Calculated properties

optB88-vdW predicts that Ge1 O6 Si2 (C222) (+2% uniaxial strain along [100], other dimensions held) has a computed Eg of 4.32 eV. GGA-PBEsol gives Bi2 Ga1 O6 Sc1 (R-3) (-3% biaxial strain in the (0001) plane) an out-of-plane strain normal to (0001) of 1.847 %. PET-OMat-S (machine-learned potential) gives Al3PAsSb (P3m1) a minimum optical phonon frequency ω_min at the Γ point (imaginary modes negative) of 55.24 1/cm. SCAN predicts that Cr1 S1 Se1 (P3m1) has a net magnetic moment μ of 0.75 μB per atom. r²SCAN gives γ-TiAl (P4/mmm) a mean atomic volume of 16.1 Å3/atom. PET-OMat-S (machine-learned potential) predicts that Co3 Hf1 (R-3m) (remark: without LO-TO splitting) has a highest phonon wavenumber at q = 0 (without LO–TO splitting) of 234 1/cm. As measured, Ni3 O6 Te1 (R3) has a volume of 10.37 Å³/atom (292 K, diffraction). GGA-PBEsol gives Ni3 O6 Te1 (R3) (no spin) a mean atomic volume of 10.1 Å3/atom. r²SCAN predicts that Ge5 Pb3 (Pmm2) has a formation energy per atom of 0.21 eV per atom. PET-MAD-S 1.6 (machine-learned potential) predicts that an isolated sheet of Au1 Br1 (+6% uniaxial strain in its plane, at right angles to a shortest lattice vector) (remark: doubtful: it relaxed to a cell whose proportions differ from the given one's by over 8%) has an E_strained − E_unstrained of 2.591 meV atom⁻¹ and a uniaxial stress as force per unit width (positive for tension) of 0.240 N/m. PW91 predicts that Fe2 In3 S8 Sc1 (R-3m) has a net magnetic moment μ of 0.57 μB per atom. vdW-DF-cx gives In1 O6 Sn2 Ta1 (P4/mmm) an electron effective mass m* of 0.25 m_0. GGA-PBE gives ordered Al0.75In0.25 (Pm-3m) a lattice constant a of 4.252 Å, a density ρ of 4.228 g/cm^3, an average nearest-neighbor distance ⟨dNN⟩ of 3.007 Å, a minimum distance from In to its nearest neighbors of 3.007 Å and a maximum distance from In to its first-shell neighbors of 3.007 Å. MACE-MPA-0 (machine-learned potential) gives Co1 Li2 Mn3 O8 (R-3m) (+1% uniaxial strain along [11-20]) an E_strained − E_unstrained of 0.034 meV atom⁻¹ and an axial stress under uniaxial loading (tensile positive) of 0.749 GPa. GGA-PBE predicts that LiBiHf2O6 (I-42m) has an electron effective mass m* of 0.44 m_0. GGA-PBEsol predicts that Cu2 O6 W1 Zr1 (R-3) has a formation energy per atom of -1.97 eV per atom. DFT-LDA predicts that K2TaSbO6 (P4/mmm) has an electron effective mass m* of 0.21 m_0. PET-OMAD-S (machine-learned potential) predicts that O2 Zr1 (Pca2_1) (+1.2% uniaxial strain along [001]) has an E_strained − E_unstrained of 1.602 meV atom⁻¹ and an axial stress under uniaxial loading (tensile positive) of 3.839 GPa. GGA-PBEsol predicts that ordered In0.5Ga0.5P (Aem2) has a configurational energy (Pmn21 ordering taken as zero) of -3.914 meV atom⁻¹. PBE+U gives Cr11 O17 Rb1 (R3m) a formation energy per atom of -2.19 eV per atom. PBE+D3 predicts that InGaO3 (Cm) (-3% uniaxial strain along [010]) (remark: doubtful) has a directionally averaged hole effective mass (harmonic mean) of 2.402 m_0. RPBE predicts that galena (PbS) (Fm-3m) (+1% biaxial strain in the (001) plane) has an E_strained − E_unstrained of 1.825 meV atom⁻¹ and an average in-plane stress (tensile positive) of 1.121 GPa. GGA-PBEsol gives Ga1 O4 Sc1 Zn1 (R3m) a formation energy per atom of -2.43 eV per atom. GGA-PBEsol gives Pt3CoAl4 (R3) a formation energy per atom of -0.88 eV per atom. PBE0@PBE predicts that Bi2 Ge1 Sb2 Te7 (P3m1) (-2.4% biaxial strain in the (0001) plane, other dimensions held) (remark: doubtful: the step to a band edge, which was taken from another method's bands, may not hold here) has a computed Eg of 0.86 eV. CHGNet 0.3.0 (machine-learned potential) predicts that Ag1 Al1 Co1 (P3m1) (+2.4% biaxial strain in the (0001) plane) has an E_strained − E_unstrained of 11.11 meV atom⁻¹ and an average in-plane stress (tensile positive) of 4.740 GPa. GGA-PBEsol predicts that Cd1 Ge1 Li2 O4 (C2/m) has an average of the 6 shortest interatomic distances from the Cd site of 2.304 Å. GGA-PBE gives a sheet of PbSnSe3 (remark: doubtful) a WF of 5.72 eV. In experiments on unstrained Al0.75Ga0.25As (alloy, F-43m), the smallest direct gap is 2.42 eV (300 K, Schottky barrier photoresponse). HSE gives ordered Al0.75Ga0.25As (P-43m) (-0.75% biaxial strain in the (111) plane) a computed direct gap Eg,dir of 2.007 eV. MS2 predicts that CoNiGeSi (P21) (-1.5% biaxial strain in the (100) plane, other dimensions held) has a density of states at the Fermi level of 0.447 states/eV per atom. PET-OMAD-S (machine-learned potential) gives ordered Cd0.5Zn0.5Se (P3m1) a mean atomic volume of 25.2 Å3/atom. In experiments on InSb (zinc blende, F-43m), the highest zone-centre phonon is 180 cm⁻¹ (Raman spectroscopy). PET-MAD-S 1.6 (machine-learned potential) gives wurtzite InSb (P63mc) (remark: without LO-TO splitting) a highest phonon wavenumber at q = 0 (without LO–TO splitting) of 176 1/cm. BLYP gives O8 Ru1 Ta1 Ti2 (Pmmm) (remark: doubtful: it includes the strain energy of another functional's geometry) a formation energy per atom of -2.65 eV per atom.